Calculated properties

## monoclinic ordered NiSi0.25Ge0.75 in #6
DFT (LDA) results
formation energy: -0.4 eV per atom

## Ta3NbN4O4 in Cm, -3% biaxial strain in the (100) plane, other dimensions held
DFT-r2SCAN results
mean distance to the nearest neighbour: 1.911 Å
shortest distance from Nb to its first shell of neighbours: 1.882 Å
longest distance from Nb to its first shell of neighbours: 2.218 Å

## NiAs-type MoN in P63/mmc, +4.5% biaxial strain in the (0001) plane
vdW-DF-cx results
calculated band gap: 0.0 eV
experiment: unstrained MoN (phase not stated): band gap = 0 eV (a metal, no gap)

## tetragonal Ni8CoFe2Mn in #123, -4.5% axial strain along [001] at fixed cross-section
DFT-PBE results
density of states within about 0.4 eV of the Fermi level: 0.872 states/eV per atom
spin polarisation near the Fermi level: -37.56 %
largest spin moment on one atom: 2.977 μB
energy relative to the unstrained cell: 22.30 meV/atom
uniaxial stress, positive in tension: -14.06 GPa

## tetragonal MnMgSe2 in #115
DFT-PBE results
shear modulus (Hill average): 14.96 GPa
Young's modulus (Hill average): 40.53 GPa
highest zone-centre vibration of the computed cell: 279.5 cm⁻¹
largest spin moment on one atom: 4.075 μB
Poisson's ratio (Hill average): 0.355
longitudinal speed of sound in a polycrystal: 4.170 km/s

## trigonal PtK2Si2 in #164
WC results
formation energy: 0.1 eV per atom

## monoclinic AlB7N6P2 in #6
optB88-vdW results
density of states within about 0.4 eV of the Fermi level: 0.113 states/eV per atom

## Sr2InTaO6 in Fm-3m
DFT (LDA) results
remark: doubtful: it includes the strain energy of another functional's geometry
energy relative to the P4/mmm structure: -55.51 meV/atom

## Mn3PdN in P-4m2
DFT-r2SCAN results
magnetic moment: 0.0 μB per atom

## tetragonal PbTiO3 in P4mm, -0.75% uniaxial strain along [110]
DFT-PBE results
lattice constant a: 3.822 Å
lattice constant c: 4.803 Å
density: 7.172 g/cm³
mean distance to the nearest neighbour: 1.989 Å
shortest distance from O to its first shell of neighbours: 1.744 Å
longest distance from O to its first shell of neighbours: 1.985 Å
experiment: unstrained PbTiO3 (P4mm): a = 3.896 Å (perovskite cell, c/a 1.063); unstrained PbTiO3 (macedonite, tetragonal perovskite, P4mm): density = 7.82 g/cm³

## trigonal Al3Ga3P5As in #156
DFT-PBEsol results
density: 3.478 g/cm³
mean distance to the nearest neighbour: 2.370 Å
lattice constant a: 3.872 Å
lattice constant c: 19.12 Å
mean distance from the Ga site to its 4 nearest neighbours: 2.378 Å

## t-tellurium, +1.6% [11-20] uniaxial strain
WC results
volume: 32 Å³ per atom
experiment: unstrained Te (P3221): volume = 33.77 Å³/atom (diffraction)